{"compound": "TiMo6", "space_group": "Fmmm, #69", "method": "PBEsol", "cell length a [angstrom]": 3.126, "b lattice parameter [angstrom]": 4.461, "lattice parameter c [angstrom]": 30.83, "crystal density [g/cm³]": 9.633, "avg. NN distance r_NN [angstrom]": 2.695, "shortest Mo nearest-neighbour distance [angstrom]": 2.687}
{"compound": "Rb2GeSe3", "space_group": "C2/m, #12", "system": "-0.8% uniaxial strain along [001]", "experimental value": "Rb2GeSe3 (C2/m): a = 13.885, b = 7.133, c = 9.984 Å (X-ray diffraction, on the paper's own axes)", "method": "PBEsol", "cell length a [angstrom]": 13.85, "b lattice parameter [angstrom]": 7.075, "lattice parameter c [angstrom]": 9.906, "crystal density [g/cm³]": 3.968, "avg. NN distance r_NN [angstrom]": 2.692, "shortest Se nearest-neighbour distance [angstrom]": 2.309}
{"compound": "Ta4NbC5", "space_group": "I4/mmm", "system": "at 4 GPa", "method": "PBE", "cell length a [angstrom]": 3.153, "lattice parameter c [angstrom]": 22.29, "crystal density [g/cm³]": 13.14, "avg. NN distance r_NN [angstrom]": 2.222, "shortest Nb nearest-neighbour distance [angstrom]": 2.229, "first-shell Nb bond distance (max.) [angstrom]": 2.239}
{"compound": "HfWS2Se2", "space_group": "P3m1", "system": "at 1 GPa", "method": "PBE+D3(BJ)", "cell length a [angstrom]": 3.373, "lattice parameter c [angstrom]": 24.47, "crystal density [g/cm³]": 8.048, "avg. NN distance r_NN [angstrom]": 2.516, "shortest Hf nearest-neighbour distance [angstrom]": 2.499, "first-shell Hf bond distance (max.) [angstrom]": 2.643}
{"compound": "FeCo3S8", "space_group": "R-3, #148", "system": "-1% biaxial strain in the (0001) plane", "method": "PBE", "cell length a [angstrom]": 7.665, "lattice parameter c [angstrom]": 9.554, "crystal density [g/cm³]": 5.013, "avg. NN distance r_NN [angstrom]": 2.207, "shortest S nearest-neighbour distance [angstrom]": 2.169, "first-shell S bond distance (max.) [angstrom]": 2.304}
{"compound": "ordered CdSe0.75Te0.25", "space_group": "P3m1, #156", "system": "-3% uniaxial strain along [0001]", "method": "r²SCAN", "cell length a [angstrom]": 4.458, "lattice parameter c [angstrom]": 13.97, "crystal density [g/cm³]": 5.622, "avg. NN distance r_NN [angstrom]": 2.664, "shortest Se nearest-neighbour distance [angstrom]": 2.638, "first-shell Se bond distance (max.) [angstrom]": 2.676}
{"compound": "ordered PbS0.75Se0.125Te0.125", "space_group": "R-3m, #166", "system": "-0.5% uniaxial strain along [0001]", "method": "PBE", "cell length a [angstrom]": 4.321, "lattice parameter c [angstrom]": 84.17, "crystal density [g/cm³]": 7.529, "avg. NN distance r_NN [angstrom]": 3.030, "shortest S nearest-neighbour distance [angstrom]": 3.005, "first-shell S bond distance (max.) [angstrom]": 3.018}
{"compound": "ordered Hf0.5Zr0.5O2", "space_group": "P-4m2, #115", "system": "-1.2% biaxial strain in the (001) plane", "method": "PBE", "cell length a [angstrom]": 3.568, "lattice parameter c [angstrom]": 5.290, "crystal density [g/cm³]": 8.227, "avg. NN distance r_NN [angstrom]": 2.064, "shortest Zr nearest-neighbour distance [angstrom]": 2.067, "first-shell Zr bond distance (max.) [angstrom]": 2.067}
{"compound": "Ta5W2C7", "space_group": "R-3m, #166", "method": "r²SCAN", "cell length a [angstrom]": 3.137, "lattice parameter c [angstrom]": 53.73, "crystal density [g/cm³]": 14.76, "avg. NN distance r_NN [angstrom]": 2.205, "shortest W nearest-neighbour distance [angstrom]": 2.161, "first-shell W bond distance (max.) [angstrom]": 2.232}
{"compound": "rhombohedral perovskite cesium trichlorogermanate", "system": "-0.75% biaxial strain in the (0001) plane", "experimental value": "unstrained CsGeCl3 (hexagonal): density = 3.15 g/cm³ (298 K)", "method": "PBE", "cell length a [angstrom]": 7.682, "lattice parameter c [angstrom]": 9.800, "crystal density [g/cm³]": 3.102, "avg. NN distance r_NN [angstrom]": 2.698, "shortest Cs nearest-neighbour distance [angstrom]": 3.850, "first-shell Cs bond distance (max.) [angstrom]": 4.035}
{"compound": "HfTaNb2N4", "space_group": "P2/m, #10", "system": "at 10 GPa", "method": "LDA", "cell length a [angstrom]": 5.310, "b lattice parameter [angstrom]": 3.080, "lattice parameter c [angstrom]": 5.312, "crystal density [g/cm³]": 12.20, "avg. NN distance r_NN [angstrom]": 2.158, "shortest N nearest-neighbour distance [angstrom]": 2.144}
{"compound": "LaIrP", "space_group": "I41md, #109", "system": "-2.25% biaxial strain in the (110) plane", "experimental value": "unstrained LaIrP (I41md): a = 4.149, c = 14.278 Å (X-ray diffraction)", "method": "r²SCAN", "cell length a [angstrom]": 4.176, "lattice parameter c [angstrom]": 13.94, "crystal density [g/cm³]": 9.902, "avg. NN distance r_NN [angstrom]": 2.599, "shortest Ir nearest-neighbour distance [angstrom]": 2.366, "first-shell Ir bond distance (max.) [angstrom]": 2.370}
{"compound": "GeSiCSn", "space_group": "R3m, #160", "method": "rev-vdW-DF2", "cell length a [angstrom]": 3.107, "lattice parameter c [angstrom]": 25.23, "crystal density [g/cm³]": 5.465, "avg. NN distance r_NN [angstrom]": 2.151}
{"compound": "CoAl", "space_group": "R-3m", "system": "+2% biaxial strain in the (0001) plane", "experimental value": "unstrained CoAl (B2, Pm-3m): density = 6.14 g/cm³ (from lattice parameters)", "method": "PBEsol", "cell length a [angstrom]": 2.736, "lattice parameter c [angstrom]": 11.38, "crystal density [g/cm³]": 5.804, "avg. NN distance r_NN [angstrom]": 2.468, "shortest Al nearest-neighbour distance [angstrom]": 2.468, "first-shell Al bond distance (max.) [angstrom]": 2.736}
{"compound": "SnBrI", "space_group": "P3m1", "method": "rev-vdW-DF2", "cell length a [angstrom]": 4.410, "lattice parameter c [angstrom]": 6.634, "crystal density [g/cm³]": 4.839, "avg. NN distance r_NN [angstrom]": 3.080}
{"compound": "PdAs6H12O4", "space_group": "C2/m", "method": "r2SCAN+rVV10", "remark": "doubtful: two programs disagree under rev-vdW-DF2", "cell length a [angstrom]": 13.83, "angle between the a and c axes of the conventional cell [°]": 102.6}
{"compound": "Rb2AgPO4", "space_group": "P21/m, #11", "system": "at 9 GPa", "method": "PBEsol", "cell length a [angstrom]": 5.485, "b lattice parameter [angstrom]": 5.433, "lattice parameter c [angstrom]": 7.655, "crystal density [g/cm³]": 5.444, "avg. NN distance r_NN [angstrom]": 1.906, "shortest P nearest-neighbour distance [angstrom]": 1.536}
{"compound": "antifluorite sodium monoxide", "experimental value": "a = 5.55 Å (fluorite, X-ray diffraction), density = 2.36 g/cm³", "method": "PBE", "cell length a [angstrom]": 5.594, "crystal density [g/cm³]": 2.352, "avg. NN distance r_NN [angstrom]": 2.422, "shortest Na nearest-neighbour distance [angstrom]": 2.422, "first-shell Na bond distance (max.) [angstrom]": 2.422}
{"compound": "Li2RhGa", "space_group": "F-43m, #216", "experimental value": "a = 6.032 Å (diffraction)", "method": "PBEsol", "cell length a [angstrom]": 5.914, "crystal density [g/cm³]": 5.988, "avg. NN distance r_NN [angstrom]": 2.561}
{"compound": "ordered Ta0.5Nb0.5C", "space_group": "P-6, #174", "system": "-1.5% biaxial strain in the (0001) plane", "method": "LDA", "cell length a [angstrom]": 5.151, "lattice parameter c [angstrom]": 6.037, "crystal density [g/cm³]": 10.70, "avg. NN distance r_NN [angstrom]": 2.140, "shortest Nb nearest-neighbour distance [angstrom]": 2.164, "first-shell Nb bond distance (max.) [angstrom]": 2.168}
{"compound": "ordered Cd0.6Hg0.2Mg0.1Zn0.1Te", "space_group": "Pm, #6", "method": "PBE", "cell length a [angstrom]": 8.052, "b lattice parameter [angstrom]": 4.653, "lattice parameter c [angstrom]": 19.13, "crystal density [g/cm³]": 5.713, "avg. NN distance r_NN [angstrom]": 2.824, "angle between the a and c axes of the conventional cell [°]": 98.07}
{"compound": "Sn2GeSiO8", "space_group": "Cmmm", "system": "-1.2% uniaxial strain along [001]", "method": "PBEsol", "cell length a [angstrom]": 6.396, "b lattice parameter [angstrom]": 6.508, "lattice parameter c [angstrom]": 5.950, "crystal density [g/cm³]": 6.250, "avg. NN distance r_NN [angstrom]": 1.863, "shortest Ge nearest-neighbour distance [angstrom]": 1.864}
{"compound": "YAlN2", "space_group": "I41/amd", "method": "PBEsol", "cell length a [angstrom]": 4.681, "lattice parameter c [angstrom]": 8.549, "crystal density [g/cm³]": 5.102, "avg. NN distance r_NN [angstrom]": 2.041}
{"compound": "SrMgS2", "space_group": "P4/mmm, #123", "method": "r²SCAN", "cell length a [angstrom]": 4.040, "lattice parameter c [angstrom]": 5.702, "crystal density [g/cm³]": 3.141, "avg. NN distance r_NN [angstrom]": 2.851}
{"compound": "PbGeSe2", "space_group": "P4mm, #99", "method": "rVV10", "cell length a [angstrom]": 5.173, "lattice parameter c [angstrom]": 4.127, "crystal density [g/cm³]": 6.583, "avg. NN distance r_NN [angstrom]": 2.831}
{"compound": "ordered Ga0.4Al0.6P0.6As0.4", "space_group": "R3m, #160", "system": "-0.75% biaxial strain in the (0001) plane", "method": "PBE", "cell length a [angstrom]": 3.929, "lattice parameter c [angstrom]": 48.66, "crystal density [g/cm³]": 3.548, "avg. NN distance r_NN [angstrom]": 2.402, "shortest Ga nearest-neighbour distance [angstrom]": 2.387, "first-shell Ga bond distance (max.) [angstrom]": 2.483}
{"compound": "Hf3Nb2C5", "space_group": "R-3m, #166", "system": "at 2.5 GPa", "method": "r²SCAN", "cell length a [angstrom]": 3.221, "lattice parameter c [angstrom]": 39.52, "crystal density [g/cm³]": 10.96, "avg. NN distance r_NN [angstrom]": 2.270, "shortest C nearest-neighbour distance [angstrom]": 2.254, "first-shell C bond distance (max.) [angstrom]": 2.300}
{"compound": "Co3NiSi8", "space_group": "C2/m, #12", "system": "-0.5% uniaxial strain along [010]", "method": "r²SCAN", "cell length a [angstrom]": 12.50, "b lattice parameter [angstrom]": 3.742, "lattice parameter c [angstrom]": 6.526, "crystal density [g/cm³]": 5.080, "avg. NN distance r_NN [angstrom]": 2.293, "shortest Co nearest-neighbour distance [angstrom]": 2.285}
{"compound": "zinc-blende CdS", "space_group": "F-43m", "system": "at 8 GPa", "experimental value": "CdS (sphalerite, F-43m) at ambient pressure: density = 4.826 g/cm³; CdS (zincblende, F-43m) at ambient pressure: a = 5.835 Å", "method": "PBEsol", "cell length a [angstrom]": 5.637, "crystal density [g/cm³]": 5.356, "avg. NN distance r_NN [angstrom]": 2.441, "shortest Cd nearest-neighbour distance [angstrom]": 2.441, "first-shell Cd bond distance (max.) [angstrom]": 2.441, "relative volume variation [%]": -9.720}
{"compound": "TaW3S7Se", "space_group": "P3m1, #156", "method": "PBE+D3(BJ)", "cell length a [angstrom]": 3.205, "lattice parameter c [angstrom]": 24.30, "crystal density [g/cm³]": 7.957, "avg. NN distance r_NN [angstrom]": 2.433, "shortest Ta nearest-neighbour distance [angstrom]": 2.446, "first-shell Ta bond distance (max.) [angstrom]": 2.448}
{"compound": "Bi2RuFeO6", "space_group": "Pmm2, #25", "system": "+0.5% biaxial strain in the (100) plane", "method": "rev-vdW-DF2", "remark": "doubtful", "cell length a [angstrom]": 3.789, "b lattice parameter [angstrom]": 7.618, "lattice parameter c [angstrom]": 4.654, "crystal density [g/cm³]": 8.293, "avg. NN distance r_NN [angstrom]": 1.999, "shortest O nearest-neighbour distance [angstrom]": 1.844}
{"compound": "AlCu", "space_group": "C2/m", "experimental value": "AlCu (η, C2/m): density = 5.31 g/cm³", "method": "PBE", "cell length a [angstrom]": 8.808, "b lattice parameter [angstrom]": 2.961, "lattice parameter c [angstrom]": 4.336, "crystal density [g/cm³]": 5.462, "avg. NN distance r_NN [angstrom]": 2.570, "angle between the a and c axes of the conventional cell [°]": 103.2}